First-principles data

Mg4NiRh3 (#166)
functional: r²SCAN
volume-specific absorption cross-section σ_abs/V of a small sphere in H₂O (400–700 nm): 23 μm²/μm³
volume-specific absorption cross-section σ_abs/V of a small sphere in H₂O (700–1350 nm): 6.3 μm²/μm³

Rh2MnIn (#225)
functional: r²SCAN
interband part of Im ε(ω) at a photon energy of 0.5 eV: 54
interband part of Im ε(ω) at a photon energy of 0.75 eV: 41
interband part of Im ε(ω) at a photon energy of 1 eV: 33
interband part of Im ε(ω) at a photon energy of 1.25 eV: 33
interband part of Im ε(ω) at a photon energy of 1.5 eV: 27
interband part of Im ε(ω) at a photon energy of 2 eV: 18

Ca5Cu2 (#15)
functional: r²SCAN
elastic stiffness constant C44: 16.4 GPa
elastic stiffness constant C55: 16.3 GPa
elastic stiffness constant C66: 5.3 GPa
elastic stiffness constant C15: -0.8 GPa
elastic stiffness constant C25: -0.9 GPa
elastic stiffness constant C35: -0.3 GPa

YbPd2Al3 (P6/mmm)
functional: r²SCAN
atomic volume: 17.6 A^3/atom
experimental value: volume = 17.49 Å³/atom (90 K, diffraction)

In6Ga3Sn (#155)
functional: r²SCAN
ħω_p: 6.54 eV
root-mean-square Fermi velocity: 10.2 ×10⁵ m/s
ρ0λ product: 12.5 ×10⁻¹⁶ Ω m²
smallest principal plasma frequency: 5.69 eV
ħω_p (max): 6.92 eV
electrical resistivity times electron mean free path (ρ·λ) for transport along the best axis: 11.5 ×10⁻¹⁶ Ω m²

RbTaB2O6 (Pmn21)
functional: r²SCAN
valence-band separation Ev1 − Ev2: 0.00 eV

V7Ga3H2 (#65)
functional: r²SCAN
Vzz(H): -0.58 ×10²¹ V/m²
ηQ(H): 0.68
magnitude of the H quadrupole coupling constant: 0.040 MHz
frequency of the uppermost H NQR line: 0.037 MHz

LiAgPa2S6 (#146)
functional: r²SCAN
computed direct band gap: 1.45 eV
computed band gap in the presence of spin-orbit coupling: 1.16 eV

La3Pd2Pt7 (#166)
functional: r²SCAN
bulk modulus: 160 GPa

wurtzite BP
functional: r²SCAN
ab-plane hole mass: 0.38 m0
c-axis hole effective mass: 0.56 m0

C10H9Cl2HgN3 (#2)
functional: r2SCAN+rVV10
elastic stiffness constant C45: -0.5 GPa
elastic stiffness constant C46: -2.2 GPa
elastic stiffness constant C56: 2.0 GPa

MnFe2SnN (#123)
functional: r²SCAN
interband part of Im ε(ω) at a photon energy of 3 eV: 13
interband part of Im ε(ω) at a photon energy of 5 eV: 8.3